DFT results

With r2SCAN, we obtain for Hf₆FeP₂ (No. 189) a states at the Fermi level of 0.63 per eV per atom.
With r2SCAN, we obtain for potassium tetrahydroborate (No. 166) a formation energy of -0.45 eV per atom. In the lab, KBH4 (Fm-3m) shows a formation enthalpy of -54.7 kcal/mol, or -0.3953 eV/atom (298 K, solution calorimetry).
With r2SCAN+rVV10, we obtain for CsMnBi (No. 129) a largest spin moment within a sphere of 4.38 μB. As measured, it has an ordered moment of 4.33 μB (powder, for Mn, 8.5 K, neutron diffraction).
With r2SCAN, we obtain for Mg8SnBi2 (C2/m) a nearest neighbours (Mg–Bi) of 3.03 Å, a nearest neighbours (Mg–Mg) of 3.06 Å and a nearest neighbours (Mg–Sn) of 3.10 Å.